Computed values

- Co₂Si (dicobalt silicide) (P6̄2m, no. 189): r2SCAN meta-GGA volume per atom 10.7 A^3/atom; vs measured: Co2Si (Pnma): volume = 10.89 Å³/atom (diffraction)
- WMoTe₄ (Amm2, no. 38): r2SCAN+rVV10 volume per atom 26.5 A^3/atom
- Ta8Cr (I4/mmm): HSE06 hybrid DFT volume per atom 17.4 A^3/atom
- Ba₄SiGe₃N₈ (P4̄, no. 81): GGA-PBEsol volume per atom 15.2 A^3/atom
- Mg₄ZnSe₂Te₃ (Cm, no. 8): r2SCAN meta-GGA volume per atom 29.6 A^3/atom
- C₁₂H₁₂S₄ (P2₁/c, no. 14), at 3 GPa: HSE06+D3(BJ) volume per atom 8.7 A^3/atom; vs measured: C12H12S4 (P21/c) at ambient pressure: volume = 10.66 Å³/atom (296 K, diffraction)
- CaHgZnSi₂ (I4̄m2, no. 119): HSE06 hybrid DFT volume per atom 20.1 A^3/atom
- Hf7ZrC2N2 (Pmm2): MACE-MPA-0 (machine-learned potential) volume per atom 16.1 A^3/atom
- NaAg₃HfS₄ (Imm2, no. 44): HSE06 hybrid DFT volume per atom 27.2 A^3/atom
- HgMg₂S₃ (P3m1, no. 156): r2SCAN+rVV10 volume per atom 23.5 A^3/atom
- Ag₄CuIn₃ (P3m1, no. 156): GGA-PBEsol volume per atom 18.4 A^3/atom
- C6H5FN2 (P-1), at 4.5 GPa: r2SCAN+D4 volume per atom 8.2 A^3/atom
- Nb3Al (P4/mmm): GGA-PBEsol volume per atom 17.0 A^3/atom
- RuCu3Al8 (C222): GGA-PBEsol volume per atom 14.8 A^3/atom
- CaMgGe (P-62m), +1.6% uniaxial strain along [0001]: SOGGA11 volume per atom 25.1 A^3/atom
- MgLa₄Ag₂Zn (R3̄m, no. 166), -0.5% uniaxial strain along [0001]: r2SCAN+D3(BJ)-ATM volume per atom 27.8 A^3/atom
- Mg4Zn2S3Te3 (P3m1): GGA-PBEsol volume per atom 26.1 A^3/atom
- HgCd₄S₅ (I4̄, no. 82): GGA-PBEsol volume per atom 24.9 A^3/atom
- In₂Ga₃P₄As (Cm, no. 8), +1% uniaxial strain along [100]: r2SCAN meta-GGA volume per atom 22.9 A^3/atom
- SrCaS₂O₈ (R3̄, no. 148), +0.8% uniaxial strain along [0001]: r2SCAN meta-GGA volume per atom 12.9 A^3/atom
- RuCuZn₂ (R3̄m, no. 166): GGA-PBEsol volume per atom 13.0 A^3/atom
- TiPt₃Ag₂ (Cmmm, no. 65): HSE06 hybrid DFT volume per atom 15.8 A^3/atom
- Cs₂LiOsC₆N₆ (Fm3̄m, no. 225): MACE-MPA-0 (machine-learned potential) volume per atom 19.9 A^3/atom
- LaLi₃Al₂ (P6/mmm, no. 191), +0.5% uniaxial strain along [11-20]: SOGGA volume per atom 20.2 A^3/atom
- Sb₂Te₃ (antimony telluride) (R3̄c, no. 167), +1% uniaxial strain along [1-100]: TM volume per atom 34.2 A^3/atom; vs measured: unstrained Sb2Te3 (R-3m): volume = 31.24 Å³/atom (diffraction)
- YCuGa (C2/m, no. 12): HSE06 hybrid DFT volume per atom 19.2 A^3/atom
- Lu₂S₃ (lutetium sulfide) (R3̄m, no. 166), -1% biaxial strain in the (0001) plane: r2SCAN+D3(BJ) volume per atom 24.6 A^3/atom
- Mn2Co5Si (Pbam): r2SCAN meta-GGA (remark: doubtful: the cells may differ in a second way, such as a distortion that only some of them made, so their differences needn't come from the stated change) volume per atom 11.3 A^3/atom
- ZrRhGa (P6̄2m, no. 189): HSE06 hybrid DFT volume per atom 16.7 A^3/atom
- Ni₄Cd₃Al (I4/mmm, no. 139): MACE-MPA-0 (machine-learned potential) volume per atom 14.6 A^3/atom
- WAu₅ (P6̄2m, no. 189): PET-OMAD-S (machine-learned potential) volume per atom 16.5 A^3/atom
- Ca₂CdPBi (Cmc2₁, no. 36), -1.5% uniaxial strain along [100]: SevenNet-l3i5 (machine-learned potential) (remark: doubtful: it relaxed to a cell whose proportions differ from the given one's by over 8%) volume per atom 27.3 A^3/atom